Calculated properties

RbAu₃Se₂ (rubidium gold selenide) (P-3m1, No. 164), ε_[0001] = +1.5%, uniaxial; PBE; atomic volume 32.3 Å^3/atom [experimental value: unstrained RbAu3Se2 (P-3m1): volume = 28.17 Å³/atom (diffraction)]
bcc tantalum, ε_biax = +1.5% in the (110) plane; r2SCAN (remark: doubtful); energy relative to the unstrained structure 6.046 meV atom⁻¹
niobium pentoxide (Cm, No. 8); r2SCAN+rVV10; electron effective mass 2.76 m_0 [experimental value: Nb2O5 (α): electron mass = 4 m_e (oxygen-deficient, n-type, Seebeck effect)]
Zn₂GeSiN₄ (P2₁, No. 4), ε_biax = +1% in the (001) plane; HSE06@PBE; computed E_gap 4.20 eV
VCoAg intermetallic (Imm2, No. 44), ε_biax = +3% in the (001) plane; LAK (remark: doubtful); density of states within about 0.2 eV of the Fermi energy 0.847 states/eV per atom; average band velocity magnitude at EF 2.021 10⁵ m/s
MgCu₄O₅ (magnesium copper oxide) (P6₃mc, No. 186); SevenNet-l3i5 (machine-learned potential) (remark: doubtful: it relaxed to a cell whose proportions differ from the given one's by over 8%); single-crystal elastic constant C44 15.27 GPa
Hg₂AsF (R3m, No. 160); PET-MAD-S 1.6 (machine-learned potential); lowest optical phonon frequency at Γ (imaginary shown as negative) 17.54 1/cm
B2 FeCo (Pm-3m, No. 221); r2SCAN; net spin moment 2.41 μB/atom [experimental value: saturation moment per atom = 2.42 μB (magnetization)]
SnSi₃ (tin silicide) (Pmma, No. 51), ε_[010] = +4.5%, uniaxial; SevenNet-0 (machine-learned potential); atomic volume 23.8 Å^3/atom
PbCdTe₂ (lead cadmium telluride) (R-3m, No. 166), ε_[0001] = -1.2%, uniaxial; PBEsol; density of states within about 0.2 eV of the Fermi energy 0.113 states/eV per atom
AsSb₃ (Cm, No. 8), ε_biax = +0.5% in the (100) plane; LDA; energy relative to the unstrained structure 0.357 meV atom⁻¹; average in-plane stress (tensile positive) 0.337 GPa
Sr2CrReO6 (Fm-3m), -1.2% biaxial strain in the (111) plane; PBEsol (remark: doubtful); net spin moment 0.10 μB/atom [experimental value: Sr2CrReO6 (Fm-3m): saturation moment per atom = 0.129 μB (film, magnetometry)]
KBiTe₂ (potassium bismuth telluride) (R-3m, No. 166); PBE; formation energy per atom -0.62 eV atom⁻¹
MgZnSn₂O₆ (magnesium zinc tin oxide) (Pmc2₁, No. 26); SevenNet-l3i5+D3(BJ) (machine-learned potential); formation energy per atom -1.86 eV atom⁻¹
tungsten ditelluride, isolated sheet; HSE06; electron affinity (EA) 3.28 eV
anti-NiAs-type niobium nitride; PBE; formation energy per atom -1.21 eV atom⁻¹ [experimental value: NbN (phase not stated): formation enthalpy = -59 kcal/mol, or -1.28 eV/atom (298 K)]
Cr₂As (chromium arsenide) (P4/nmm, No. 129), ε_biax = +1% in the (001) plane; PET-OMat-S (machine-learned potential); energy relative to the unstrained structure 1.781 meV atom⁻¹; average in-plane stress (tensile positive) 1.957 GPa
Pb₂SSe (R-3m, No. 166); r2SCAN; formation energy per atom -0.68 eV atom⁻¹
theophrastite (H₂NiO₂), starting from the P-3m1 structure; HSE06; net spin moment 0.40 μB/atom
magnesium germanium nitride (R3m, No. 160); PET-OMat-S (machine-learned potential); atomic volume 12.3 Å^3/atom
Nb₂TaGeO₈ (Pmm2, No. 25), P = 2 GPa; PBEsol; computed E_gap 0.00 eV
Hf₃Si₃N₈ (P-6, No. 174), constrained to the Ge₃Si₃N₈ lattice; mBJ; computed smallest direct gap 2.172 eV
CaSnF₆ (calcium tin fluoride) (R-3, No. 148); PBE; theoretical density 3.059 g/cm3; average nearest-neighbor distance 2.035 angstrom; cell parameter a 5.884 angstrom; lattice constant c 14.82 angstrom; average nearest-neighbor distance at the 6-coordinate Ca site 2.274 angstrom
YSc₂In₂N₅ (yttrium scandium indium nitride) (Amm2, No. 38); r2SCAN (remark: doubtful); hole conductivity effective mass (directional harmonic mean) 0.383 m_0